Calculated properties

- Ge5C3 (P-43m): DFT-r2SCAN bulk modulus 137 GPa
- TiVCN (P4/mmm): WC calculated band gap 0.00 eV
- AlB2-type LuB2 (P6/mmm), (11-20) surface, 6.4 Å film: DFT-r2SCAN calculated band gap 0.00 eV
- BiSbTe3 (Immm): MACE-MPA-0 (machine-learned potential) (remark: doubtful: it relaxed to a cell whose proportions differ from the given one's by over 8%) shear modulus (Hill average) 8.80 GPa, Young's modulus (Hill average) 24.47 GPa
- Hf3Ta2C5 (Immm): DFT-r2SCAN (remark: doubtful: it includes the strain energy of another functional's geometry) formation energy -1.03 eV per atom
- LiHg3 (P63/mmc), neutral B interstitial, under +1.2% of biaxial strain in the (0001) plane, 24-atom cell: DFT-PBEsol density of states within about 0.4 eV of the Fermi level 0.298 states/eV per atom
- LaYAl6 (P-6m2), (11-20) surface, 12.9 Å film: DFT-r2SCAN density of states within about 0.2 eV of the Fermi level 0.425 states/eV per atom
- Sn4S5Se3 (P3m1): DFT (LDA) calculated smallest direct gap 0.850 eV; vs experiment: SnS1.25Se0.75 (alloy, P-3m1): optical gap = 1.71 eV (300 K, piezoreflectance)